Simulation summary

PbCu2S2 (No. 139) | PBEsol | compression modulus 84 GPa
InBN2 (No. 156), same cell size and shape as GaBN2 | LDA | CBM effective mass 0.33 m0
HfSeO, sheet, isotropic in-plane strain of +2% | HSE06@PBE (remark: doubtful) | valence band maximum below the vacuum level 4.07 eV
Cu2TlSe2 (No. 139) | PBE | V/N 22.0 Å³/atom
rock-salt TiN (Fm-3m), +3% uniaxial strain along [001] | PET-OMat-S (machine-learned potential) | frequency of the lowest Γ-point optical mode (negative values denote imaginary frequencies) 412.5 cm^-1
SnCl4 (P2/c), +2.4% biaxial strain in the (001) plane, other dimensions held | PBE+D3(BJ) | energy relative to the unstrained structure 1.209 meV/atom | mean in-plane stress σ_∥ (positive = tensile) 0.434 GPa
In3AlB2N6 (No. 8) | r²SCAN | V/N 11.1 Å³/atom
Fe2CoPt (No. 65), same cell size and shape as Fe2CoNi | TPSS | density of states within about 0.2 eV of the Fermi energy 1.010 states/eV per atom | average Fermi velocity 2.954 10⁵ m/s | electron spin polarization in an energy window around E_F -9.12 % | largest local spin magnetic moment μ_spin 2.367 μB
MgZnSn2O6 (No. 146), +1% (0001) biaxial strain | PBEsol | energy relative to the unstrained structure 2.241 meV/atom | mean in-plane stress σ_∥ (positive = tensile) 3.453 GPa
bcc Ta, at 1.5 GPa | SCAN | V/N 17.5 Å³/atom; vs expt.: Ta (Im-3m) at ambient pressure: volume 18.06 Å³/atom (diffraction)
Hf3Nb2O10 (No. 139), -2.4% (001) biaxial strain | PBEsol | V/N 10.0 Å³/atom
AlBN2 (No. 156) | LDA | computed direct band gap 2.840 eV
Ge2SSe3, sheet, on the lattice of Sn2SSe3 | HSEsol | computed band-gap energy 0.80 eV
Sr3AlNbO7 (No. 107) | PBEsol | ΔH_f -3.00 eV/atom
TiMoS4 (No. 187) | GFN1-xTB (tight binding) (remark: doubtful: it relaxed to a cell whose proportions differ from the given one's by over 8%) | compression modulus 54 GPa
TlInBi2F8 (Cm), -0.5% uniaxial strain along [100] | PBE | V/N 22.3 Å³/atom
Ti4PtPd3Si8 (Pm), +1.2% shear strain between [010] and [001] | PBE | mean nearest-neighbour (NN) spacing 2.490 angstrom | shortest bond length from Pt to its first coordination sphere 2.439 angstrom | longest Pt–X distance (X = first-shell neighbor) 2.706 angstrom
Ga2TeSe (No. 164), [0001] axis strained uniaxially by -2.4% | MACE-MPA-0+D3(BJ) (machine-learned potential) (remark: without LO-TO splitting) | highest-frequency Γ mode without LO–TO splitting 274 cm^-1
A15 Mo3Os (Pm-3n) | r²SCAN (remark: without LO-TO splitting) | highest-frequency Γ mode without LO–TO splitting 270 cm^-1
FeF3 (Pm-3m), +0.8% biaxial strain in the (001) plane | PBEsol | density 3.210 g/cc | mean nearest-neighbour (NN) spacing 1.936 angstrom | shortest bond length from Fe to its first coordination sphere 1.927 angstrom | longest Fe–X distance (X = first-shell neighbor) 1.946 angstrom | perpendicular strain ε_⊥ along the (001) normal -0.182 %; vs expt.: unstrained FeF3 (R-3c): density 3.52 g/cm³ (293 K)
HfZr3O8 (No. 38), -1% (001) biaxial strain | vdW-DF-cx | CBM effective mass 0.85 m0
WMo3 (No. 166) | PBE | V/N 15.8 Å³/atom
Ba2SnTiO6 (P4/mmm), +4.5% shear strain between [100] and [001] | PBE | harmonic mean of the directional hole effective masses 1.125 m0 | energy relative to the unstrained structure 9.104 meV/atom | σ_shear 4.665 GPa
Pb2HfZrO6 (No. 87) | PBEsol | computed direct band gap 2.224 eV